{"compound": "monoclinic Ta4InBi3O16", "space_group": "P2, #3", "method": "HSE06", "computed bandgap [eV]": 4.14}
{"compound": "orthorhombic sodium potassium fluorosilicate (KNaSiF6)", "space_group": "Pnma, #62", "method": "GW (G0W0@r2SCAN)", "computed bandgap [eV]": 12.91}
{"compound": "L21 InHfAu2", "method": "r²SCAN", "computed bandgap [eV]": 0.00}
{"compound": "orthorhombic LaBr2F", "space_group": "Pnma, #62", "method": "HSE06", "computed bandgap [eV]": 4.86}
{"compound": "K2CdSnO4", "space_group": "C2", "method": "DD-RSH-CAM with spin-orbit coupling", "computed bandgap [eV]": 4.93}
{"compound": "monoclinic IrRu11O48", "space_group": "C2, #5", "method": "r2SCAN+rVV10", "computed bandgap [eV]": 0.35}
{"compound": "orthorhombic AlBi3O6", "space_group": "Cmc21, #36", "method": "HSE06", "computed bandgap [eV]": 3.70}
{"compound": "Hf5NiPb3", "space_group": "P63/mcm", "method": "r2SCAN+rVV10", "computed bandgap [eV]": 0.00}
{"compound": "monoclinic Hg3TeS2", "space_group": "Cc, #9", "method": "HSE06", "remark": "without spin-orbit coupling", "computed bandgap [eV]": 0.12}
{"compound": "Y3Ga5O12", "space_group": "Ia-3d", "method": "r²SCAN", "computed bandgap [eV]": 4.27, "experimental value": "optical gap = 5.5 eV (295 K, absorption onset)"}
{"compound": "Ca4ZrN4", "space_group": "P-1", "method": "QSGW", "computed bandgap [eV]": 3.14}
{"compound": "orthorhombic germanium(IV) selenide (GeSe2)", "space_group": "Fdd2, #43", "method": "DD-r2SCANH with spin-orbit coupling", "computed bandgap [eV]": 2.80, "experimental value": "GeSe2 (amorphous): optical gap = 2.18 eV (298 K, Tauc gap)"}